GGA-PBE gives ZnBeS2 (space group #122) a calculated least direct gap of 3.37 eV.
GGA-PBE gives Li2SnSe3 (space group #9) a calculated band gap of 1.21 eV.
r²SCAN gives TiCr2 (space group P6/mmm) (no spin) a calculated band gap of 0.00 eV.
r2SCAN+rVV10 gives CaMnSn (space group #129) a largest atomic moment of 4.11 μB, a magnetisation of 0.00 T and a lead of parallel spins over the best other order of -226 meV per magnetic atom.
r²SCAN predicts that PaRh6As4 (space group #187) has a volume of 15.7 Å³/atom.
GGA-PBE gives CsTl4I5 (space group Cmcm) an energy of formation of -0.83 eV/atom.
r2SCAN+rVV10 predicts that Pb5I2F8 (space group #160) has a net moment of 0.00 μB/atom.
r2SCAN linear response, mean field predicts that CsCoFeO4 (space group #17) has a mean-field Néel temperature by linear response of 2263 K.
r²SCAN gives NpIrPtGaSi (space group #67) a largest atomic moment of 3.60 μB, a magnetisation of 0.00 T, a size of the spin polarisation at Fermi level of 0.0 % and a lead of parallel spins over the best other order of -22 meV per magnetic atom.
r2SCAN+U predicts that NiSn(BO3)2 (space group #148) has a density of 5.17 g/cm³ and an energy above competing phases of -33 meV/atom.
HSE gives TiI2F2 (space group #139) a calculated least direct gap of 0.87 eV.
r2SCAN+rVV10 predicts that RbAuC8 (space group #156) has a volume of 16.1 Å³/atom.
r²SCAN gives BaTh2S5 (space group #140) a density of 6.11 g/cm³ and a cohesive energy of 5.92 eV/atom.
r2SCAN+rVV10 gives NaFe2F6 (space group #8) a net moment of 0.00 μB/atom.
r²SCAN predicts that CeRhPd2 (space group #123) has a shear modulus of 54 GPa and a Young's modulus of 145 GPa.
a Pourbaix diagram (r2SCAN+U, with tabulated energies of ions and oxides) gives CeYb4O5 (space group #166) (pH: 7) a driving force to decompose in water at pH 7 and 1.23 V of 1.58 eV per atom, a share of its atoms other than O and H that dissolve or leave as gas at pH 7 and 1.23 V of 80 % and a volume of the solids with oxygen that it turns into at pH 7 and 1.23 V, over its own of 0.3.